Simulation summary

| formula | symmetry | system | theory | remark | result | measured |
|---|---|---|---|---|---|---|
| rutile GeO2 | P42/mnm | +1% uniaxial strain along [001] | QSGW | - | calculated VBM–CBM gap 5.1 eV | unstrained GeO2 (rutile, P42/mnm): band gap 4.6 eV |
| Fe2Si | P-3m1, No. 164 | +1% equibiaxial strain in (0001) | TM | - | mean atomic volume 11 Å^3/atom | - |
| AlB2-type YB2 | P6/mmm | - | vdW-DF2 | - | mean atomic volume 13 Å^3/atom | volume 12.12 Å³/atom (diffraction) |
| L21 GaMnCo2 | - | +4.5% strain applied along the [111] axis | r2SCAN | - | density of states within about 0.2 eV of the Fermi energy 0.800 states/eV per atom; average band velocity magnitude at EF 2.271 10⁵ m/s; spin polarization near the Fermi level -3.56 %; largest atomic spin magnetic moment 3.090 μB; energy difference ΔE with respect to the unstrained lattice 23.00 meV atom⁻¹; uniaxial stress (tension positive) 13.10 GPa | unstrained GaMnCo2 (L21, Fm-3m): ordered moment 3 μB (for Mn) |
| AgV | P4/nmm, No. 129 | cell parameters taken from TiAg | PBEsol | - | calculated VBM–CBM gap 0.0 eV | - |
| Hf2SrRa2O7 | I4/mmm, No. 139 | cell parameters taken from Ba2SrHf2O7 | HSE06 | - | calculated VBM–CBM gap 5.1 eV | - |
| SnFe2Ti | Fm-3m, No. 225 | cell parameters taken from TiRu2Sn | r2SCAN | doubtful; without LO-TO splitting | highest Γ-point phonon frequency 226 cm⁻¹ | - |
| SnBr2 | C2/m, No. 12 | - | HSE06 | - | calculated direct band gap 2.743 eV | SnBr2 (Pnma): band gap 3.4 eV (powder, 300 K, diffuse reflectance) |
| Zn4CdSTe4 | Imm2, No. 44 | - | SG4 | - | mean atomic volume 27 Å^3/atom | - |
| IrBa2H5 | I4mm, No. 107 | - | PBEsol | - | calculated direct band gap 0.376 eV | - |
| VZrB4 | Immm, No. 71 | cell parameters taken from TaVB4 | HSE06 | - | calculated VBM–CBM gap 0.0 eV | - |
| Pb4SnTe5 | C2/m | - | PBEsol | - | Debye temperature from elastic wave velocities 193.0 K | - |
| ScY2Ag | P4/mmm, No. 123 | cell parameters taken from MgY2Sc | r2SCAN | - | basal-plane resistivity scaling figure of merit (ρ0λ) 11.88 10⁻¹⁶ Ω m²; ρλ along the c-axis 17.09 10⁻¹⁶ Ω m² | - |
| Ga4PAs3 | Pm, No. 6 | - | PET-OMAD-S (machine-learned potential) | - | GH 38.43 GPa; Young's modulus (Voigt–Reuss–Hill average) 96.68 GPa; VRH Poisson's ratio 0.258; Vickers hardness HV from an empirical formula 5.802 GPa; polycrystalline P-wave velocity 4.836 km/s; shear sound speed (polycrystalline) 2.761 km/s | - |
| CdS | P3_221, No. 154 | - | SCAN+rVV10 | - | mean atomic volume 21 Å^3/atom | CdS (F-43m): volume 24.81 Å³/atom (diffraction) |
| CuGeNS | P6_3mc, No. 186 | - | PBEsol | - | ΔEf 0.7 eV per atom | - |